Calculated properties

CdZnSeS (space group Pmc2_1, No. 26) was studied in HSE06, where its theoretical E_g^dir equals 2.26 eV and its theoretical band-gap energy (incl. SOC) equals 2.16 eV. As measured, Cd0.5Zn0.5S0.5Se0.5 (wurtzite, P63mc) has a band gap of 2.43 eV (film, 300 K, optical transmission) and a band gap of 2.45 eV (film, 300 K, optical transmission).
The (010) surface of Ti2RuIr2GeSi (space group Cc) was studied in r2SCAN, where its γ_surf equals 2.1 J/m2.